Calculated properties

CsCdPO4 in P21 / r2SCAN meta-GGA / C11 30.0 GPa / C12 21.5 GPa / C13 26.4 GPa / C22 69.4 GPa / C23 26.8 GPa / C33 62.7 GPa
Ag2AuSiTe4 in I-42m / r2SCAN+rVV10 (remark: metallic, and in good metals electrons carry most of the heat) / K/μ 4.80 / longitudinal sound velocity 3.23 km/s / speed of sound (transverse waves) 1.30 km/s / average elastic wave velocity vm 1.48 km/s / characteristic Debye temperature Θ 142 K / minimum phonon thermal conductivity 0.34 W/m-K
Cs2PoBr2Cl4 in No. 139 / r2SCAN+rVV10 / Br-site Vzz 31.8 ×10²¹ V/m² / η of the EFG at Br 0.00 / magnitude of the Br quadrupole coupling constant 237 MHz / max. NQR freq. (Br) 119 MHz / Cl-site Vzz 13.9 ×10²¹ V/m² / η of the EFG at Cl 0.05
AmCuCs2Br6 in No. 225 / r2SCAN+rVV10 / CIELAB lightness 38 / CIELAB a* -2 / CIELAB b* -3 / C* 4
Mg2Ag2Zn3 in C2/m / r2SCAN meta-GGA / average Bader volume of Mg 6.9 Å^3 / average Bader volume of Ag 25.7 Å^3 / average Bader volume of Zn 18.7 Å^3
GaSc3O in No. 63 / r2SCAN meta-GGA / mean atomic volume 16.6 Å³ per atom
PmRhTeO6 in P-31c / r2SCAN meta-GGA / hole effective mass in the ab plane 5.6 mₑ / m*h,∥c 19 mₑ
AgTe2Se4 in No. 2 / r2SCAN+rVV10 / absorptive part ε2 of the interband dielectric function averaged from 800 to 2500 nm 17
MnSrNa2Cl6 in No. 146 / HSE06 hybrid DFT / calculated E_gap 5.71 eV
PdH2Br6 in No. 15 / r2SCAN+rVV10 / shortest H–Br bond length 1.52 Å / shortest Pd–Br bond length 2.44 Å
C26H24N6O8 in No. 2 / r2SCAN+rVV10 / C 2p PDOS per atom integrated over occupied states 2.7 / normalized first moment of the occupied C 2p projected density of states about the VBM -4.88 eV / H 1s PDOS per atom integrated over occupied states 0.7 / normalized first moment of the occupied H 1s projected density of states about the VBM -5.91 eV / O 2p PDOS per atom integrated over occupied states 4.5 / normalized first moment of the occupied O 2p projected density of states about the VBM -2.83 eV
Pt4RhLa in No. 65 / r2SCAN meta-GGA / interband imaginary permittivity ε″ at 3 eV 15 / interband imaginary permittivity ε″ at 5 eV 7.7
CsMgN2H3 in No. 62 / r2SCAN meta-GGA / Cs 5p PDOS per atom integrated over occupied states 5.9 / normalized first moment of the occupied Cs 5p projected density of states about the VBM -8.57 eV / N 2p PDOS per atom integrated over occupied states 4.7 / normalized first moment of the occupied N 2p projected density of states about the VBM -2.41 eV / H 1s PDOS per atom integrated over occupied states 0.4 / normalized first moment of the occupied H 1s projected density of states about the VBM -5.85 eV
YLa2SrSe4 in No. 10 / r2SCAN+rVV10 / interband imaginary permittivity ε″ at 3 eV 0.83 / interband imaginary permittivity ε″ at 5 eV 6.9
K4Mo2O6S2·3H2O in No. 15 / r2SCAN meta-GGA / shear modulus 9.0 GPa / tensile modulus 24.0 GPa / Poisson's ratio 0.33 / theoretical density 2.48 g cm⁻³ / bulk modulus −V(∂P/∂V) 23.1 GPa / universal anisotropy 0.45
Sn2Zn2Sr in No. 139 / r2SCAN meta-GGA / unscreened Drude plasma energy 5.37 eV / lowest of the three principal unscreened plasma energies 2.26 eV / energy of the lowest-lying plasmon 12.18 eV / plasmonic figure of merit −ε′/ε″ at 633 nm 0.10 / solar-weighted absorptance of an optically thick sample 36 % / fraction of daylight transmitted by a 10-nm-thick film 22 %
Au4Ba2Ge3As in No. 115 / r2SCAN meta-GGA / average Bader volume of Ba 25.1 Å^3 / average Bader volume of Au 24.8 Å^3 / average Bader volume of Ge 19.4 Å^3 / average Bader volume of As 21.3 Å^3
PdH6C4O4 in P21/m / r2SCAN+rVV10 / mean atomic volume 10.8 Å³ per atom; vs lab value: volume = 11.56 Å³/atom (293 K, diffraction)
La3Ni2Ga4 in C2/m / r2SCAN meta-GGA / reflection dip wavelength λ_dip 560 nm / reflectivity at the dip 49 %
Cd3AgCl8 in No. 12 / r2SCAN+rVV10 / formation enthalpy -1.20 eV per atom
Ta2NbGe6 in C222 / r2SCAN meta-GGA / Ge 4p PDOS per atom integrated over occupied states 2.7 / centroid of the occupied Ge 4p PDOS (EF = 0) -4.25 eV
Pu5Mn2S12 in No. 12 / r2SCAN meta-GGA / shortest Mn–S bond length 2.36 Å / shortest Pu–S bond length 2.69 Å
La2NiRuO6 in R-3 / r2SCAN+U / μ_Ni 1.66 Bohr magnetons / μ_Ru -1.08 Bohr magnetons / μ_O -0.04 Bohr magnetons
C13H10CrO5 in No. 2 / r2SCAN+rVV10 shifted to the HSE06 gap / photon energy at which the direct absorption coefficient reaches 1 μm⁻¹ 3.21 eV / calculated optical absorption onset relative to Eg 0.02 eV / photon energy at which the direct absorption coefficient reaches 10 μm⁻¹ 3.42 eV / direct contribution to the absorption coefficient at 589 nm 0.00 per μm / theoretical maximum power conversion efficiency of a 0.5 μm thick solar cell from direct absorption 2.6 %
Sn3Ni2Sc2 in No. 63 / r2SCAN meta-GGA / average Bader volume of Sc 12.5 Å^3 / average Bader volume of Ni 15.2 Å^3 / average Bader volume of Sn 26.9 Å^3
PuHgRbS3 in No. 63 / r2SCAN+rVV10 / μ_0M_s 0.36 T
GdY(PO4)2 in I-4m2 / HSE06 hybrid DFT / calculated E_gap 7.75 eV
La4Ca2As3N2 in No. 139 / r2SCAN+rVV10 / As 4p PDOS per atom integrated over occupied states 4.2 / centroid of the occupied As 4p PDOS (EF = 0) -2.37 eV / N 2p PDOS per atom integrated over occupied states 4.0 / centroid of the occupied N 2p PDOS (EF = 0) -2.78 eV
vanadium(III) oxyfluoride (VOF) in No. 62 / r2SCAN+U shifted to the HSE06 gap / refractive index na at 589 nm 1.96 / refractive index at 589 nm for light polarized along b 2.06 / index of refraction along c at a wavelength of 589 nm 2.15
Ti5GaSb3 in P63/mcm / r2SCAN meta-GGA / Re εr at 633 nm wavelength 0.65 / Im(ε) at 633 nm 18
Al2ZnTe2Se2 in No. 1 / r2SCAN+rVV10 / electron effective mass 0.27 mₑ
Au7Ga3 in P63mc / r2SCAN meta-GGA / CIELAB lightness 87 / CIELAB a* -1 / CIELAB b* 3 / C* 3